First-principles data

compound, space group, system, theory, remark, result, experiment
Y3Cu3Sb4, I-43d, "germanium on the antimony site (Ge_Sb), sublattice concentration 1/16", r2SCAN+SOC, doubtful: it includes the strain energy of another functional's geometry, substitution energy E_sub 0.89 eV, -
CsHfTe2, R3m, -, HISS, -, D(E) averaged from about 0.4 eV below to about 0.4 eV above E_F 0.398 states/eV per atom, -
Sn2PtS4Se2, Cm, -, rVV10, doubtful: it relaxed to a cell whose proportions differ from the given one's by over 8%, "calculated direct gap E_g,dir 1.100 eV", -
SrHg2In2, I4/mmm, "tin on the indium site (Sn_In), sublattice concentration 1/10", PBEsol, -, D(E) averaged from about 0.4 eV below to about 0.4 eV above E_F 0.383 states/eV per atom, -
NbReS2Te2, Imm2, "neutral Te vacancy (next to 2 Nb and 1 Re), 36-atom cell, from the pure elements", HSE06, doubtful: it includes the strain energy of another functional's geometry, E_f 1.51 eV, -
Mg9LaY2, R-3m, "Ba substituting for La, 1 in 4", r2SCAN, -, length of lattice vector a 6.098 Å; lattice parameter c 29.61 Å; average bond length at the dopant site (20 nearest neighbors) 3.903 Å; volumetric strain based on volume per atom 1.252 %, -
TaZn2Al5, C2/m, "Hf substituting for Ta, 1 in 4", r2SCAN, -, length of lattice vector a 5.594 Å; unit cell dimension b 5.441 Å; lattice parameter c 8.607 Å; average bond length at the dopant site (12 nearest neighbors) 2.849 Å; volumetric strain based on volume per atom 1.206 %, -
BaAuIn3, I4mm, "neutral native gold interstitial (Au_i), 25 atoms per supercell, pure elements as reference", HSE06, doubtful: it includes the strain energy of another functional's geometry, E_f 0.67 eV, -
LaGaSe2, C2, "neutral lanthanum-site vacancy (V_La), 32-atom supercell", PBEsol, -, calculated E_gap (HOMO-LUMO) 0.000 eV, -
Fr5AuBr4, I4/mmm, -, PBEsol, -, effective mass of electrons 0.41 mₑ, -
RhFeNi2O6, R3, "neutral antisite iron on the rhodium sublattice (Fe_Rh), 40-atom supercell", AK13, -, total magnetic moment per cell 33 μB; largest local magnetic moment (spin contribution) 4.099 μB, -
B27-TiB, -, -, r2SCAN, -, average volume per atom 10.6 Å3/atom, volume 10.67 Å³/atom (diffraction)
TiNbAu, P4/nmm, "(100) facet, film thickness 8.3 Å", LDA, -, vacuum work function 3.68 eV, -
Y2C, -, "thin film exposing the (001) face, approx. thickness 8 Å, Sc instead of the outermost Y", r2SCAN, -, vacuum work function 2.86 eV, -
Ge2SbTe2Se, Pm, -, r2SCAN+rVV10, -, theoretical density 5.791 g/cm^3; average nearest-neighbor distance 2.661 Å; length of lattice vector a 8.510 Å; unit cell dimension b 3.894 Å; lattice parameter c 10.40 Å; β angle of the conventional unit cell 90.18 deg, -
TaCo4Al5, P4/mmm, "(101) facet, film thickness 11.1 Å", LDA, -, D(E) averaged from about 0.2 eV below to about 0.2 eV above E_F 0.666 states/eV per atom, -
UPAs, P4/nmm, -, PBEsol, -, D(E) averaged from about 0.2 eV below to about 0.2 eV above E_F 1.460 states/eV per atom; spin polarization near the Fermi level 68.52 %; largest local magnetic moment (spin contribution) 1.203 μB, -
InGa5Se2S4, Cm, "isolated sheet, layer count 1", rVV10, doubtful, ionisation energy 6.29 eV, -
Hf3Ti3VN7, R3m, -, PBEsol, -, D(E) averaged from about 0.4 eV below to about 0.4 eV above E_F 0.430 states/eV per atom, -
TaAsO5, -, "thin film exposing the (100) face, approximately 10 Å thick, indexed in the unit cell of the ordered structure", r2SCAN, -, electron affinity 5.32 eV, -
FeNiGa6, Pmn21, -, LDA, doubtful: it includes the strain energy of another functional's geometry, alloy formation enthalpy from the P42/mnm parent compounds NiGa3 and FeGa3 -13.90 meV/atom, -
CoNi2Si6, C2/m, -, PBEsol, doubtful: it relaxed to a cell whose proportions differ from the given one's by over 8%, average volume per atom 12.7 Å3/atom, -
CdAl4Sb4S, R3m, "Se substituting for Sb (site 3 of 4), 1 in 16", PBEsol, "doubtful: the moment doesn't fit the electron count, so bands are partly filled on this k-mesh", total magnetic moment per cell 0.555 μB; largest local magnetic moment (spin contribution) 0.018 μB, -
RbGaSbH, P3m1, "(11-20) facet, film thickness 4.4 Å", PET-OMAD-S (machine-learned potential), -, surface energy per unit area 0.37 J/m2, -